Simulation summary

r²SCAN+rVV10 run on Hf₃ZrC₂N₂ (space group Pmm2) (remark: doubtful: it includes the strain energy of another functional's geometry) finished: ΔE_f = -1.69 eV atom⁻¹
LC-ωPBE run on MgGa2SiN4 (space group I-42m) finished: calculated smallest direct gap = 9.847 eV
DFT-r2SCAN run on InTe (space group Fm-3m), -2.4% biaxial strain in the (111) plane finished: lattice parameter a = 6.182 Å, density = 6.825 g/cc, mean nearest-neighbour (NN) spacing = 3.091 Å, minimum first-shell distance around In = 3.091 Å, largest In–ligand distance in the first coordination shell = 3.091 Å, out-of-plane strain ε_⊥ for the (111) orientation = 2.474 % [expt.: unstrained InTe (Fm-3m): a = 6.177 Å (298 K); unstrained InTe (tetragonal, I4/mcm): density = 6.29 g/cm³]
MS-B86bl run on MnIrRhSn (space group Pmmm) (remark: not the ground state) finished: N(E) within ~0.2 eV of E_F = 0.488 states/eV per atom, Fermi velocity averaged over the Fermi surface = 3.529 10⁵ m/s, spin polarization around the Fermi energy = 22.79 %, largest local spin magnetic moment μ_spin = 3.934 μB
DFT-PBEsol run on Ti₂Ru₃Al (space group P4/mmm) finished: atomic volume = 13.8 Å³ per atom
DFT-r2SCAN run on Ba₂TiTaO₆ (space group P4/mmm) finished: N(E) within ~0.2 eV of E_F = 0.232 states/eV per atom, Hill-averaged shear modulus G_H = 111.5 GPa, aggregate Young's modulus Y (VRH) = 277.6 GPa, elastic tensor component C11 = 350.2 GPa, elastic tensor component C12 = 106.9 GPa, elastic tensor component C13 = 101.5 GPa
DFT-r2SCAN run on PbSiGe2 (space group C2/m), +2% uniaxial strain along [010] (remark: without LO-TO splitting) finished: top zone-centre optical mode = 372 1/cm
DFT-PBEsol run on Rb₂PoCl₆ (space group I4/m) finished: softest optical mode frequency at q = 0 (negative if unstable) = 25.08 1/cm, direction-averaged optical dielectric constant = 3.221, static refractive index n(0) averaged over directions = 1.795, n_e − n_o = -0.003
SevenNet-l3i5 (machine-learned potential) run on VRh (space group P2/m) finished: ΔE_f = -0.38 eV atom⁻¹
DFT-HSE06 run on ScBiS2 (space group P1) finished: conduction-band effective mass = 0.47 m₀
DFT-HSE06 run on In₂SbTe (space group P4/mmm) finished: calculated electronic band gap = 0.00 eV
rSCAN run on Li₅BrI₄ (space group I4/mmm) finished: calculated electronic band gap = 4.97 eV
r²SCAN+D3(BJ) run on Hg₃Al₃Sb₃SO₂ (space group Cm) finished: ΔE_f = -0.53 eV atom⁻¹
PET-OMat-S (machine-learned potential) run on Rh₂Sn₃Ge (space group Fmm2), using the Rh₂InSn₃ cell parameters (remark: without LO-TO splitting) finished: top zone-centre optical mode = 212 1/cm
DFT-HSE06 run on HfZrNiSi₃ (space group Amm2) finished: softest optical mode frequency at q = 0 (negative if unstable) = 106.1 1/cm
DFT-HSE06 run on hexagonal La₂O₃ (space group P3̄m1) finished: calculated electronic band gap = 5.32 eV [expt.: band gap = 5.8 eV (hexagonal)]